chalcopyrite ZnSnP2 (I-42d, tetragonal), -3% uniaxial strain along [110] by GGA-PBEsol -> lowest zone-center optical phonon frequency (negative if imaginary) 77.80 cm^-1, average lattice thermal conductivity at room temperature 38.14 W/m·K, phonon thermal conductivity κph in the plane normal to c at room temperature 37.02 W/m·K, lattice contribution to the c-axis thermal conductivity at room temperature 40.38 W/m·K, lattice thermal conductivity (κxx + κyy + κzz)/3 at room temperature with one isotope per element 44.16 W/m·K; vs measured: unstrained ZnSnP2 (I-42d): thermal conductivity = 4.2 W/(m K) (polycrystal, 300 K, flash thermal diffusivity)
Ca3CoC4 (C2/m, monoclinic), +0.5% biaxial strain in the (100) plane by r²SCAN -> a 15.13 Å, lattice constant b 3.606 Å, c lattice constant 4.635 Å, volumetric mass density 3.073 g/cm3, mean nearest-neighbor separation 1.835 Å, smallest first-neighbour distance of cobalt 1.801 Å
Ba2Sc2O5 (P4/mmm), at 3 GPa by HSE -> ΔV/V0 -2.463 %
PtAlSn (F-43m, cubic) by r²SCAN (remark: without LO-TO splitting) -> top zone-centre optical mode 221 cm^-1